Calculated properties

crystal; symmetry; case; lab value; theory; remark; result
Ca3SbBr3; Pm-3m; -; -; r²SCAN; -; formation energy from the elements -2.02 eV/atom
InNbF6; Fm-3m; -; -; GGA-PBEsol; without LO-TO splitting; highest Γ-point phonon frequency 658 cm⁻¹
CoPtF6; R-3; (10-10) biaxial strain, ε_∥ = +1.6%, ε_⊥ = 0; -; GGA-PBEsol; -; "largest local spin magnetic moment μ_spin 2.589 μB; strain-induced change in total energy 2.231 meV/atom; average of the two in-plane principal stresses (tension taken as positive) 1.757 GPa"
BaPb2F6; Immm; at a pressure of 7.5 GPa; -; HSE06+BSE; -; "binding energy E_b of the lowest-energy direct exciton 1.000 eV; first bright exciton energy E_X 5.232 eV; real part of the complex refractive index at 589 nm with excitonic effects 1.907"
Ni6Zn2C; Fm-3m; -; -; revTPSS; -; average volume per atom 10.3 Å³/atom
ScInTe2; P63/mmc; -; -; r²SCAN; -; "density 5.580 g/cm3; mean nearest-neighbor separation 3.059 Å; lattice parameter a 4.201 Å; c 16.16 Å; average of the 3 shortest interatomic distances from the Te site 2.950 Å"
InTiZnGa; Pmmm; -; -; AM05; -; formation energy from the elements -0.27 eV/atom
Ga6AlAs7; I-4m2; -; -; LDA; doubtful: it includes the strain energy of another functional's geometry; formation energy from the elements -0.35 eV/atom
La2GaSi2Ge; P-6m2; -; -; GGA-PBEsol; -; formation energy from the elements -0.72 eV/atom
In4BSb5; Imm2; -; -; PET-OMAD-S (machine-learned potential); -; "Voigt–Reuss–Hill shear modulus 21.27 GPa; Young's modulus E in the Hill approximation 55.49 GPa; Hill-averaged Poisson ratio 0.304; Vickers hardness (empirical model) 3.212 GPa; polycrystalline longitudinal sound velocity 3.586 km/s; speed of sound (shear waves, polycrystal) 1.903 km/s"
InB3N4; Pm; -; -; sX-LDA; -; calculated VBM–CBM gap 1.16 eV
MgWF6; Fm-3m; -; -; PET-MAD-S 1.6 (machine-learned potential); -; "polycrystalline longitudinal sound velocity 5.457 km/s; speed of sound (shear waves, polycrystal) 2.818 km/s; Θ_D (elastic) 378.1 K"
ordered Ba0.5Ca0.5As; P-6m2; -; -; GGA-PBEsol; -; average volume per atom 30.4 Å³/atom
CaZr2Ir2; I4/mmm; -1.5% biaxial strain in the (001) plane; -; r²SCAN; -; "density of electronic states g(E) within roughly 0.2 eV on either side of the Fermi level 0.664 states/eV per atom; strain-induced change in total energy 5.018 meV/atom; average of the two in-plane principal stresses (tension taken as positive) -2.554 GPa"
Ca2CdO3; P-3m1; -; -; GGA-PBEsol; without LO-TO splitting; highest Γ-point phonon frequency 490 cm⁻¹
Cu3Si; P4/mmm; -; -; r²SCAN; -; "density of electronic states g(E) within roughly 0.2 eV on either side of the Fermi level 0.243 states/eV per atom; mean Fermi speed 8.934 10⁵ m/s; unscreened plasma energy averaged over polarisation directions 7.447 eV; basal-plane Drude plasma energy ħω_p 7.745 eV; ħω_p,c 6.810 eV; mean ρ_0 × λ over crystal directions 9.412 10⁻¹⁶ Ω m²"
ilmenite-type ZnSiO3; R-3; -1.5% uniaxial strain along [1-100]; unstrained ZnSiO3 (C2/c): volume = 11.05 Å³/atom (diffraction); MACE-MPA-0 (machine-learned potential); -; average volume per atom 9.3 Å³/atom
MoTaSnSe6; P3m1; -; -; LDA; -; density of electronic states g(E) within roughly 0.2 eV on either side of the Fermi level 0.366 states/eV per atom
Hf2ZrGa3; Cmmm; -; -; optB88-vdW; -; average volume per atom 18.4 Å³/atom
PbCdSnSe3; P3m1; -; -; r²SCAN; -; average electron effective mass 0.22 m0
2H-AgAlO2; -; uniaxial [0001] strain of +2%; -; r²SCAN; -; calculated lowest direct band-gap energy E_dir 2.617 eV
C15 TaV2; -; uniaxial [110] strain of -3%; -; r²SCAN; -; "density 10.54 g/cm3; mean nearest-neighbor separation 2.614 Å; shortest V nearest-neighbour distance 2.435 Å; maximum distance from V to its first-shell neighbors 2.547 Å; average transverse strain 1.307 %"
Hf2TiRh3Ni2B; Amm2; -; -; MACE-MPA-0 (machine-learned potential); -; formation energy from the elements -0.73 eV/atom
Cs2ZrCl6; P-3m1; uniaxial [1-100] strain of +1.5%; -; GGA-PBEsol; -; lowest zone-centre optic mode frequency (negative when imaginary) 40.45 cm⁻¹